Simulation summary

## Ni1 Pd1 Re1 Se6 (P312, trigonal), constrained to the MnNiPdSe6 lattice
DFT (LDA) results
average DOS within approximately ±0.2 eV of the Fermi level: 0.787 states/eV per atom

## Ca2BeN2 (I4/mmm), on the lattice of Sr2BeN2
DFT-PBEsol results
lowest zone-center optical phonon frequency (negative if imaginary): 96.86 cm⁻¹

## ceria (CeO2), -1.6% isotropic strain within the (001) plane
DFT-PBEsol results
V/N: 12.9 Å³/atom
experiment: unstrained CeO2 (Fm-3m): volume 13.20 Å³/atom (diffraction)

## Cs1 Lu1 S1 Se1 (R3m, rhombohedral)
DFT-HSE06 results
enthalpy of formation: -1.91 eV atom⁻¹